- Hf2SiN (P63/mmc): LDA (VWN) calculated band gap 0.00 eV
- hexagonal LiO (P63/mmc, no. 194), +2% (11-20) biaxial strain: HISS calculated band gap 5.47 eV [experiment: unstrained LiO (P63/mmc): optical gap 3.0 eV (powder, 295 K, UV/Vis diffuse reflectance)]